DFT-PBEsol run on K2SrOsO6 in Fm-3m finished: Poisson's ratio νH in the Hill approximation = 0.322, longitudinal wave speed cL in a polycrystal = 5.090 km/s, polycrystalline shear wave velocity = 2.610 km/s, elastic-constant Debye temperature TD = 347.9 K
DFT-r2SCAN run on Si2CSn in Fmm2, orthorhombic, biaxially strained by -1.5% in the (010) plane finished: lattice parameter a = 3.622 Å, lattice constant b = 9.034 Å, lattice parameter c = 8.933 Å, density = 4.247 g/cm3, mean NN distance = 1.983 Å, d_min(Sn–first shell) = 2.196 Å
SevenNet-l3i5 (machine-learned potential) run on SrMgAgSn2 in I-4m2, tetragonal, +1.5% strain applied along the [001] axis finished: atomic volume = 27.3 A^3/atom
DFT (LDA) run on KAgF6 in R-3m, rhombohedral finished: C13 = 14.88 GPa, C33 = 66.51 GPa, C44 = 6.29 GPa, Poisson's ratio νH in the Hill approximation = 0.340, longitudinal wave speed cL in a polycrystal = 3.416 km/s, polycrystalline shear wave velocity = 1.683 km/s
DFT (LDA) run on Y4AgGa in P4/mmm, tetragonal finished: formation energy = -0.31 eV atom⁻¹
r2SCAN+D4 run on Ba6Se3TeS2 in C2/m, monoclinic finished: atomic volume = 36.4 A^3/atom
DFT-r2SCAN run on ZrRhAg2 in I4/mmm, tetragonal (remark: without LO-TO splitting) finished: highest-frequency Γ mode without LO–TO splitting = 199 cm-1
DFT-r2SCAN run on Ta2CoAl3 in R-3m, rhombohedral, +0.5% strain applied along the [11-20] axis finished: average lateral strain = -0.112 %
DFT-r2SCAN run on Ba5Bi2OSe in P4/mmm, tetragonal finished: minimum optical phonon frequency ω_min at the Γ point (imaginary modes negative) = -65.17 cm-1
DFT-PBEsol run on HfO2 in Pca21, -2% biaxial strain in the (001) plane finished: strain energy per atom = 13.60 meV/atom, average in-plane stress (tensile positive) = -10.19 GPa
N12 run on Nb4VW3Al4 in P2/m, monoclinic finished: density of states within about 0.4 eV of the Fermi energy = 0.735 states/eV per atom, enthalpy of mixing ΔH_mix from the Imma end members NbVAl and NbWAl = -2.710 meV/atom
PET-OMAD-S (machine-learned potential) run on rock-salt sodium bromide finished: atomic volume = 26.1 A^3/atom; vs experiment: volume = 26.64 Å³/atom (diffraction)
HSE12 run on AgAl2O3I in Cm (remark: doubtful) finished: calculated energy band gap = 0.61 eV
MACE-MPA-0 (machine-learned potential) run on BaPbLu4O8 in Amm2 (remark: doubtful: the cell and its end members may not have kept one structure) finished: enthalpy of mixing ΔH_mix from the Cmcm end members BaLu2O4 and PbLu2O4 = -4.299 meV/atom
SCAN run on La4SbAs3 in Pm-3m, cubic (remark: doubtful: it includes the strain energy of another functional's geometry) finished: enthalpy of mixing ΔH_mix from the Fm-3m end members LaSb and LaAs = 37.16 meV/atom
MS1 run on Ti3GeO8 in Pmmm, orthorhombic finished: calculated energy band gap = 1.86 eV